Tl$_2$PdHgF$_6$ (space group C2/m, no. 12)
functional: DFT (r2SCAN)
remark: doubtful: two programs disagree under PBEsol
b lattice parameter: 6.082 Å
unit cell dimension c: 4.922 Å

BaO$_2$ (space group Cmcm, no. 63)
functional: DFT (PBEsol)
b lattice parameter: 7.720 Å
unit cell dimension c: 5.164 Å
D$_{calc}$: 4.706 g/cm3
⟨d$_{NN}$⟩: 1.853 Å
average distance from Ba to its 8 nearest neighbors: 2.672 Å
observed: BaO2 (tetragonal, I4/mmm): density = 5.43 g/cm³

Cd$_2$Br$_3$Cl$_3$ (space group C2, no. 5), at a pressure of 1.5 GPa
functional: DFT (PBEsol)
remark: doubtful
b lattice parameter: 6.305 Å

Hg$_3$STe$_2$ (space group C2, no. 5)
functional: hybrid DFT (HSE06)
b lattice parameter: 4.839 Å
unit cell dimension c: 10.16 Å
D$_{calc}$: 7.673 g/cm3
⟨d$_{NN}$⟩: 2.524 Å

SeS$_2$ (space group C2, no. 5)
functional: r²SCAN+D3(BJ)
remark: doubtful: two programs disagree under rev-vdW-DF2
b lattice parameter: 4.335 Å

C$_2$BrNO (space group P$\bar{1}$, no. 2), at a pressure of 1.5 GPa
functional: HSE06+D3
b lattice parameter: 6.780 Å
unit cell dimension c: 7.306 Å
D$_{calc}$: 2.554 g/cm3
⟨d$_{NN}$⟩: 1.315 Å
minimum first-shell coordination distance d$_{min}$ of O: 1.192 Å
longest O–X distance (X = first-shell neighbor): 1.192 Å

beta-HfMo2O8 (space group C2/c), -1% biaxial strain in the (001) plane
functional: DFT (r2SCAN)
remark: doubtful: two programs disagree under PBEsol
b lattice parameter: 7.802 Å
observed: HfMo2O8 (C2/c): a = 11.414, b = 7.91, c = 7.439 Å (powder X-ray diffraction, on the paper's own axes)

PNO2F6 (space group Cmmm)
functional: HSE06+D3
remark: doubtful: two programs disagree under rVV10
b lattice parameter: 7.125 Å

CaTl2I4 (space group C2/m), -2.4% uniaxial strain along [010]
functional: DFT (PBEsol)
b lattice parameter: 4.477 Å
D$_{calc}$: 5.625 g/cm3
⟨d$_{NN}$⟩: 3.166 Å
minimum first-shell coordination distance d$_{min}$ of I: 3.089 Å

RbBeCl$_3$ (space group Cmc2$_1$, no. 36)
functional: DFT (r2SCAN)
remark: doubtful: two programs disagree under PBEsol
b lattice parameter: 13.58 Å

Au$_2$Ge$_2$BiSb (space group Pm, no. 6), [001] axis strained uniaxially by -0.5%
functional: DFT (r2SCAN)
remark: doubtful: the k-mesh, or the interpolation on it, may be too coarse
b lattice parameter: 4.039 Å
unit cell dimension c: 6.713 Å

Co4CuAgAl2 (space group Cmmm)
functional: DFT (r2SCAN)
remark: doubtful: two programs disagree under PBEsol
b lattice parameter: 7.195 Å

GaCl (space group Cmcm, no. 63), [001] axis strained uniaxially by -0.8%
functional: rVV10
remark: doubtful
b lattice parameter: 11.54 Å

Sn$_2$OF$_2$ (space group C2/m, no. 12)
functional: r²SCAN+rVV10
remark: doubtful
b lattice parameter: 7.874 Å
observed: a = 9.296, b = 8.076, c = 5.074 Å (diffraction structure determination, on the paper's own axes)

Mg$_4$PdAu$_3$Al$_2$ (space group C2, no. 5)
functional: DFT (r2SCAN)
remark: doubtful: the k-mesh, or the interpolation on it, may be too coarse
b lattice parameter: 5.499 Å
unit cell dimension c: 8.468 Å

PtNO$_2$F$_6$ (space group Cmmm, no. 65), at a pressure of 3 GPa
functional: r²SCAN+D3(BJ)
b lattice parameter: 6.751 Å
unit cell dimension c: 5.437 Å
D$_{calc}$: 5.096 g/cm3
⟨d$_{NN}$⟩: 1.656 Å
minimum first-shell coordination distance d$_{min}$ of F: 1.879 Å
longest F–X distance (X = first-shell neighbor): 1.896 Å